Sc4Ni3Be3Si2 (Amm2) by DFT (PBE) => E_form -0.6 eV atom⁻¹
CdMnO2 (R-3m) by r2SCAN+U => magnetization M 0.0 μB per atom
InAlTe3 (Cc) by HSEsol => calculated band gap 1.8 eV
PaSiN3 (Pnma) by r2SCAN meta-GGA => E_form -1.4 eV atom⁻¹
Li2ZnTiO4 (Pmn21) by r2SCAN meta-GGA => density ρ 3.59 g/cm^3, E_compound − E_competing phases 28 meV/atom, E_coh 5.12 eV atom⁻¹
SnCl2 (Pm) by r2SCAN+rVV10 => magnetization M 0.0 μB per atom
MnAs2 (Pnnm) by r2SCAN meta-GGA => maximum local moment m_max 3.26 μ_B, saturation magnetization 0.00 T, abs(P(EF)) 0.0 %, magnetic energy difference ΔE = E_other − EFM (lowest-energy other order) -34 meV per magnetic atom
Bi2Cu8S9 (R-3m) by r2SCAN meta-GGA => calculated band gap 0.0 eV
alpha-Hg3S2Cl2 (I213) by r2SCAN+rVV10 => E_form -0.6 eV atom⁻¹
Tl4SnSe3 (I4/mcm) by r2SCAN+rVV10 => E_form -0.4 eV atom⁻¹
Cs2BeMn2Te4 (Ibam) by r2SCAN+rVV10 => degree of spin polarisation of a current flowing in the best direction 0.0 %, maximum altermagnetic splitting ΔE_max 0.00 eV, average AM spin splitting 0.000 eV, energy gain of the most stable altermagnetic configuration over the lowest non-altermagnetic one -152.5 meV per magnetic atom
Li2VF4 (Cmmm) by r2SCAN+U => density ρ 3.14 g/cm^3, E_compound − E_competing phases 100 meV/atom
PbHgMoO5 (C2/c) by HSE06 hybrid DFT => calculated band gap 3.9 eV
CdP2O6 (I-42m) by DFT (PBE) => E_form -1.9 eV atom⁻¹
Ti4MnGa3 (I4/mcm), non-spin-polarized by r2SCAN meta-GGA => E_form -0.4 eV atom⁻¹
BaAlSbO (P63mc) by r2SCAN meta-GGA => E_form -1.9 eV atom⁻¹
Er7Au2 (C2/c) by r2SCAN meta-GGA => density ρ 10.34 g/cm^3, D(EF) 0.64 per eV per atom
PtTeCl (P21/c) by r2SCAN+rVV10 => E_form -0.5 eV atom⁻¹
Ti2Ni2Sn (P4/mbm) by r2SCAN meta-GGA => E_form -0.5 eV atom⁻¹
Ba2OTe (P4/nmm) by r2SCAN meta-GGA => density ρ 5.37 g/cm^3, E_compound − E_competing phases -46 meV/atom, E_coh 4.78 eV atom⁻¹
zircon (ZrSiO4) by r2SCAN+rVV10 => magnetization M 0.0 μB per atom
KFeMo2O8 (P-3m1) by HSE06 hybrid DFT => calculated band gap 3.9 eV
AgV2Se4 (I41/amd) by r2SCAN+rVV10 => calculated band gap 0.0 eV
Ta2NiC (P63/mmc) by r2SCAN meta-GGA => density ρ 13.55 g/cm^3, E_compound − E_competing phases 203 meV/atom, E_coh 7.43 eV atom⁻¹, D(EF) 0.30 per eV per atom
BiScO3 (Pnma) by r2SCANh => E_form -2.5 eV atom⁻¹
Cs4Al6O11 (R-3m) by r2SCAN meta-GGA => density ρ 3.91 g/cm^3, E_compound − E_competing phases 190 meV/atom, E_coh 5.36 eV atom⁻¹
VFeSb2 (P-3m1) by r2SCAN meta-GGA => magnetization M 0.0 μB per atom
BeSiO3 (Cmme) by r2SCAN meta-GGA => E_form -2.9 eV atom⁻¹
TiP-type ZrAs by r2SCAN meta-GGA => cell volume per atom 20 A^3/atom [expt.: volume 20.16 Å³/atom (diffraction)]
LiBF4 (Pmn21) by the Bethe-Salpeter equation (on r2SCAN's bands) => BSE-calculated electron–hole binding energy of the lowest-lying spin-singlet exciton 2.192 eV, first bright exciton energy above S1 231 meV, first bright exciton's total oscillator strength 0.18 per nm³, oscillator strength of the first bright exciton along its strongest polarization direction 0.5 per nm³, energy of the lowest singlet exciton relative to the lowest triplet 268.4 meV
TaOCl2 (C2/m) by DFT (PBE) => E_form -1.9 eV atom⁻¹ [expt.: TaOCl2 (phase not stated): formation enthalpy -188 kcal/mol (298 K)]
KCdP (P4/nmm) by r2SCAN meta-GGA => density ρ 3.91 g/cm^3, E_coh 2.25 eV atom⁻¹